DFT results

crystal	symmetry	system	method	remark	result	lab value
wurtzite GaAs	P63mc	-	DFT-PBEsol	-	volume 23 Å³/atom	GaAs (F-43m): volume = 22.59 Å³/atom (diffraction)
monoclinic Cu3Al4	C2/m	-	DFT-PBE	-	density of states within about 0.4 eV of the Fermi level 0.341 states/eV per atom	-
tetragonal W4Mo3	I4/mmm	neutral tungsten monovacancy (next to 8 Mo), 35-site supercell, μ_W at the W-rich limit	r²SCAN+SOC	doubtful: it includes the strain energy of another functional's geometry	formation energy 3.3 eV	-
rhombohedral NiAl	R-3m	(11-20) surface, 8.1 Å thick layer	DFT-PBEsol	-	density of states within about 0.2 eV of the Fermi level 0.603 states/eV per atom	-
Ca2BiNbO6	Amm2	La substituting for Ca, 1 in 8	r²SCAN+rVV10	doubtful: it includes the strain energy of another functional's geometry	substitution energy -0.3 eV	-
orthorhombic SiPBr	Ima2	tellurium replacing bromine, 1/10 substitution	DFT (LDA)	-	net spin moment of the cell 1 μB; largest spin moment on one atom 0.335 μB	-
hexagonal InGaSe2	P63mc	ultrathin sheet, 3 ML	optB88-vdW	doubtful	ionization potential 5.4 eV	-
trigonal LiGaS2	P-3m1	(10-10) surface, 15.3 Å thick layer	HSE06@PBE	-	calculated smallest direct gap 2.417 eV	bulk LiGaS2 (Pna21): band gap = 3.93 eV (300 K, optical absorption)
orthorhombic Co2PdNi	Pmmm	-	DFT-PBE	doubtful: it includes the strain energy of another functional's geometry	formation energy 0.1 eV/atom	-
rock-salt HfC	Fm-3m	(001) surface, 7.0 Å film	DFT-PBE	-	work function 3.9 eV	HfC (Fm-3m): work function = 3.4 eV
rhombohedral In2PSb	R-3m	(11-20) surface, 8.0 Å thick layer	DFT-PBEsol	-	work function 4.2 eV	-
tetragonal KMgBi	P4/nmm	(100) surface, 12.2 Å thick layer	DFT-PBEsol	-	ionization potential 3.6 eV	-
cubic AlN	F-43m	(110) surface, 13.9 Å thick layer	DFT (r2SCAN)	-	calculated smallest direct gap 3.369 eV	AlN (F-43m): smallest direct gap = 5.93 eV (film, spectroscopic ellipsometry)
orthorhombic Nb2S5	Pmmn	ultrathin sheet, 2 ML	r²SCAN+rVV10	-	cleavage energy 0.3 J/m2	-
hexagonal MoP	P-6m2	(11-20) surface, 8.0 Å thick layer	DFT-PBEsol	-	work function 4.6 eV	-
orthorhombic Co4Cu	Immm	(001) surface, 6.1 Å thick layer	DFT (r2SCAN)	-	work function 4.3 eV	-
orthorhombic Sc2AlInN4	Pmm2	-	HSEsol	doubtful: it includes the strain energy of another functional's geometry	energy of mixing from ScInN2 and ScAlN2 in the Pmmn structure 65.84 meV/atom	-
Li2PdO2	Immm	(010) surface, 7.6 Å film	DFT (r2SCAN)	-	ionization potential 4.2 eV	-
WC-type ZrS	P-6m2	-	DFT (r2SCAN)	-	volume 18 Å³/atom	ZrS (P4/nmm): volume = 19.88 Å³/atom (diffraction)
monoclinic Ge9Si11P	Cm	middle pair	DFT-PBEsol	-	lattice constant a 6.774 Å; lattice constant b 11.74 Å; lattice constant c 22.21 Å; shortest distance between the two P atoms 3.739 Å	-
hexagonal Tl2VCS	P-6m2	(11-20) surface, 6.9 Å thick layer	DFT-PBEsol	-	work function 3.5 eV	-
rhombohedral ScNbC2	R-3m	neutral antisite scandium on the niobium sublattice, supercell of 28 atoms	DFT-PBEsol	-	mean outward shift of the defect site's first shell of neighbours 0.052 Å; largest shift of a host atom 0.057 Å	-
Pt6GaSn	P4/mmm	neutral Sn vacancy, 32-atom cell	DFT-PBE	-	mean outward shift of the defect site's first shell of neighbours -0.053 Å; largest shift of a host atom 0.055 Å	-
orthorhombic Sc2InGaN4	Pmm2	-	DFT-PBEsol	doubtful	electron effective mass 0.55 m_e	-
monoclinic HgZn5Se6	Pm	-	DFT-PBEsol	-	bulk modulus 62 GPa	-
orthorhombic HfTiGe2Si2	F222	(110) surface, 4.3 Å thick layer	DFT-PBEsol	-	work function 4.5 eV	-
hexagonal Fe3Sn	P63/mmc	(0001) surface, 8.5 Å thick layer	DFT-PBE	-	density of states within about 0.2 eV of the Fermi level 0.793 states/eV per atom; spin polarisation near the Fermi level -33.09 %; largest spin moment on one atom 2.464 μB	-
trigonal HfZrTiN3	P3m1	neutral zirconium monovacancy, 24-site supercell, all Δμ = 0 relative to the elemental phases	optB88-vdW	doubtful: it includes the strain energy of another functional's geometry	formation energy 2.7 eV	-
chalcopyrite CuInSe2	-	(110) surface, 4.1 Å thick layer	DFT-PBEsol	-	mean distance to the nearest neighbour 2.425 Å; distance between the film's outermost nuclei 2.713 Å; shortest distance between two atoms 2.323 Å	-
cubic CsRbSnI6	F-43m	-	MACE-MPA-0 (machine-learned potential)	-	shear modulus (Hill average) 3.41 GPa; Young's modulus (Hill average) 9.12 GPa; highest zone-centre vibration of the computed cell 148.3 cm⁻¹; Poisson's ratio (Hill average) 0.338	-
hexagonal NbS2	P63/mmc	-	PET-MAD-S 1.6 (machine-learned potential)	doubtful: it includes the strain energy of another functional's geometry	formation energy -1.2 eV/atom	NbS2 (phase not stated): formation enthalpy = -356 kJ/mol (298.15 K)
trigonal CoAgAl	P3m1	(11-20) surface, 7.0 Å thick layer	DFT-PBE	-	density of states within about 0.2 eV of the Fermi level 0.754 states/eV per atom; spin polarisation near the Fermi level -33.66 %; largest spin moment on one atom 1.547 μB	-